{"compound": "CaPtCuGa2", "space_group": "I-4m2", "method": "r2SCAN", "a [Å]": 4.179, "c-axis length [Å]": 10.41, "ρ [g/cc]": 8.001, "average distance from each atom to its closest neighbor [Å]": 2.624, "shortest interatomic distance [Å]": 2.475}
{"compound": "In2O6SiSn", "space_group": "No. 157", "method": "MACE-MPA-0 (machine-learned potential)", "polycrystalline shear modulus in the Voigt-Reuss-Hill approximation [GPa]": 30.16, "Hill Young's modulus EH [GPa]": 78.48, "Γ-point frequency of the computational cell's topmost phonon branch [cm⁻¹]": 864.6, "excess enthalpy over a mechanical mixture of P-31m InSiO3 and P-31m InSnO3 [meV atom⁻¹]": -29.93, "Poisson's ratio (Hill)": 0.301, "longitudinal acoustic velocity (polycrystalline average) [km/s]": 4.706}
{"compound": "Co5In2Ni", "space_group": "Cm", "method": "PBEsol", "cell volume per atom [Å³/atom]": 13.1}
{"compound": "Ba2IrO4", "space_group": "No. 139", "system": "(100)-oriented surface, 6.0 Å film", "method": "r2SCAN", "calculated energy gap [eV]": 0.00, "experimental value": "Ba2IrO4 (I4/mmm): band gap 0.11 eV (film, 295 K, optical absorption edge)"}